First-principles data

compound & space group & functional & volume [Å^3/atom] & expt. \\
\hline
SrCO$_3$ & C2/m & HSE06 & 14 & SrCO3 (Pnma): volume 12.84 Å³/atom (diffraction) \\